First-principles data

In the lab, undoped MgCu2SiS4 (Pmn21) shows an optical gap of 3.2 eV (at an unstated temperature, by diffuse reflectance). hybrid DFT (HSE06) gives an Ag-for-Cu substitution in MgCu2SiS4 (Pmn21) (1-in-8 replacement) a theoretical largest Eg near the Fermi energy of 3.031 eV and a theoretical HOMO-LUMO gap of 3.031 eV.
DFT (r2SCAN) predicts that the (100) surface of Co3Ni2O8 (C2/m) (8.9 Å film) has an electron work function of 5.64 eV.
hybrid DFT (HSE06) predicts that a neutral Sc vacancy defect in LaScPd6 (P4/mmm) (simulation box of 32 atoms) has a density of states N(E) averaged over approximately EF ± 0.4 eV of 0.333 states/eV per atom.
DFT (PBEsol) predicts that WCoGe (Pnma) has a density of states N(E) averaged over approximately EF ± 0.4 eV of 0.728 states/eV per atom.
DFT (r2SCAN) gives InGa4BAs6 (Pm) an onset of the high-absorption region (α ≥ 10/μm) of 2.035 eV, a reflectivity R(λ = 589 nm) of 37.78 %, a refractive index at 589 nm of 4.109, a k (589 nm) of 0.561, a refractive index at 193 nm of 1.372 and a k (193 nm) of 2.685.
r²SCAN+SOC predicts that an Au-for-Zn substitution in Rh2NiZn4 (I4/mmm) (1-in-16 replacement) has a density of states N(E) averaged over approximately EF ± 0.4 eV of 0.308 states/eV per atom.
PET-OMat-S (machine-learned potential) predicts that a neutral Ti vacancy in LaTi2Rh2 (I4/mmm) (25-atom cell, from the pure elements) has a formation enthalpy of 2.01 eV.
MACE-MPA-0 (machine-learned potential) gives a (110)-oriented Cs2ThH2S4 surface (P-1) (6.5-Å-thick slab) a surface energy σ of 0.32 J/m^2.